Simulation summary

DFT (PBEsol) gives Si$_{2}$H$_{4}$O$_{2}$SSe (Pc) a calculated band gap E$_{g}$ of 3.02 eV.

In the lab, CdSiO3 (P21/c) shows a band gap of 5.1 eV (powder, 10 K, synchrotron UV-VUV luminescence excitation edge). hybrid DFT (HSE06) gives parawollastonite-type cadmium metasilicate a calculated band gap E$_{g}$ of 4.42 eV.

Measurements on AgInSe2 (I-42d) find a band gap of 1.23 eV (approximate value). DFT (r2SCAN) gives tetragonal silver indium diselenide a calculated band gap E$_{g}$ of 0.37 eV.

DFT (r2SCAN) predicts that NaCu2VS4 (P-42m) (-1.2% uniaxial strain along [110]) has a calculated band gap E$_{g}$ of 1.11 eV.

hybrid DFT (HSE06) gives SnGa$_{4}$O$_{7}$ (Pc) a calculated band gap E$_{g}$ of 3.45 eV.

In experiments on N2 (Pa-3), the optical gap is 8.5 eV (film, 6 K, VUV absorption). HSE06+D3 gives N (C2/m) (at 1.5 GPa) a calculated band gap E$_{g}$ of 9.14 eV.

DFT (LDA) gives Zn$_{6}$STe$_{5}$ (P3m1) a calculated band gap E$_{g}$ of 0.54 eV.

HISS gives orthorhombic Ti$_{3}$Sn (under an applied pressure of 12 GPa) a calculated band gap E$_{g}$ of 0.00 eV.

HSEsol predicts that Ti$_{2}$NbAl$_{5}$ (I4/mmm) has a calculated band gap E$_{g}$ of 0.00 eV.

hybrid DFT (HSE06) predicts that Zn$_{9}$Se$_{8}$ (Fm$\bar{3}$m) has a calculated band gap E$_{g}$ of 0.00 eV.

hybrid DFT (HSE06) gives Hg2CuTi-type Mn$_{2}$CoGe (-2.25% isotropic strain within the (001) plane) a calculated band gap E$_{g}$ of 0.00 eV.

hybrid DFT (HSE06) predicts that Ca$_{2}$LiAuIn$_{4}$ (Amm2) has a calculated band gap E$_{g}$ of 0.00 eV.

evGW@r²SCAN predicts that MgAl2Se4 (R-3m) has a calculated band gap E$_{g}$ of 3.13 eV.

DD-PBE0 predicts that carbon disulphide (Pbcn) (under an applied pressure of 2 GPa) has a calculated band gap E$_{g}$ of 4.18 eV.

GW (G₀W₀@PBEsol) predicts that KVSe$_{2}$ (P6$_{3}$/mmc) (lattice fixed to that of KNbSe$_{2}$) has a calculated band gap E$_{g}$ of 0.49 eV.

hybrid DFT (HSE06) gives TiWNbC$_{3}$ (P3m1) a calculated band gap E$_{g}$ of 0.00 eV.